compound & symmetry & functional & V/N [Å³ per atom] & measured \\
\hline
trigonal thallium iron oxide (TlFe₃O₆) & P312 & r2SCAN+U & 14.8 & - \\
cubic Cu₆InO₈Cl & Fm-3m & r2SCAN & 11.8 & - \\
trigonal Bi₂Ge₂Te₅ & P-3m1 & r2SCAN+D4 & 32.5 & - \\
monoclinic beryllium manganese oxide (BeMn₂O₄) & P2₁/c & r2SCAN+U & 9.6 & - \\
orthorhombic lutetium oxide hydroxide & Pmn2₁ & HSE06 & 10.3 & - \\
hexagonal molybdenum rhenium nitride (MoReN) & P-6m2 & r2SCAN & 11.7 & - \\
hexagonal La-Ag-Au compound LaAgAu & P-62m & r2SCAN & 24.1 & - \\
monoclinic potassium tetrafluoroargentate & C2/m & r2SCAN & 16.9 & KAgF4 (I4/mcm): volume 16.46 Å³/atom (diffraction) \\